Formula & Space group & System & measured & Method & Remark & Result \\
\hline
Br3CsMn & P63/mmc, no. 194 & (10-10) surface plane, film thickness 19.6 Å & - & DFT-PBEsol & not the ground state & ionization potential 4.37 eV \\
CPtSc3 & Imma, no. 74 & neutral antisite Pt on the Sc sublattice (Pt_Sc) (15-fold site), relative to the pure elements, supercell of 30 atoms & - & DFT-PBEsol & - & ΔEf -0.08 eV \\
Sc4Pd2AuIn & R-3m & (11-20) surface, 4.7 Å film & - & DFT (r2SCAN) & - & work function Φ 3.62 eV \\
KTiPSe5 & C2/m & - & - & hybrid DFT (HSE06) & - & shortest interatomic contact 2.149 Å \\
Al2NiSc & - & slab model of the (001) surface, ca. 13 Å thick, outermost aluminum exchanged for zinc & - & HISS & - & calculated band gap 0.00 eV \\
WTlOBr4 & C2/m & neutral O vacancy, 28-atom cell & - & DFT-PBEsol & - & density of states within about 0.4 eV of the Fermi energy 0.592 states/eV per atom \\
AuCa2Ge2 & C2/m, no. 12 & (010) surface plane, film thickness 4.4 Å & - & hybrid DFT (HSE06) & - & density of states within about 0.2 eV of the Fermi energy 0.479 states/eV per atom \\
ordered IrIn0.5Ga0.5 & P4/mmm, no. 123 & (110) surface plane, film thickness 8.4 Å & - & DFT-PBEsol & - & density of states within about 0.2 eV of the Fermi energy 0.722 states/eV per atom \\
Cu3Sr3Zn8 & Immm, no. 71 & Al atom occupying a Zn lattice site (Al_Zn) (4-fold site), 12.5% Al-doped & - & TPSS & - & density of states within about 0.4 eV of the Fermi energy 0.428 states/eV per atom \\
La4Si5Zn3 & P-6m2, no. 187 & - & - & DFT-PBEsol & - & density of states within about 0.4 eV of the Fermi energy 0.475 states/eV per atom \\
rhombohedral perovskite GaLaO3 & - & W atom occupying a Ga lattice site (W_Ga), substituted fraction x = 1/8 & undoped GaLaO3 (Pnma): band gap 4.4 eV & hybrid DFT (HSE06) & - & calculated largest Eg near the Fermi energy 3.102 eV; calculated energy gap between occupied and unoccupied states 2.221 eV; net spin magnetisation per cell 3 Bohr magnetons; largest local magnetic moment (spin contribution) 1.544 Bohr magnetons \\
Ba2BiO6Yb & R-3, no. 148 & neutral O vacancy (V_O), relative to the pure elements, supercell of 30 atoms & - & DFT-PBEsol & - & ΔEf 2.17 eV \\
RhIn4 & P4/mmm & (001) surface, 6.0 Å film & - & DFT (LDA) & - & work function Φ 4.36 eV \\
HfZr2NbZn8 & Cm & neutral Zr vacancy (next to 1 Nb, 12 Zn and 3 Zr), 36-atom cell, from the pure elements & - & DFT (r2SCAN) & - & ΔEf 1.85 eV \\
Al3NiY3Zn2 & P-62m, no. 189 & (10-10) surface plane, film thickness 18.0 Å & - & DFT-PBEsol & - & surface formation energy 1.44 J m-2 \\
AsFe2Ni & I-4, no. 82 & - & - & DFT-PBEsol & - & lowest optical phonon frequency at Γ (imaginary shown as negative) 64.18 1/cm \\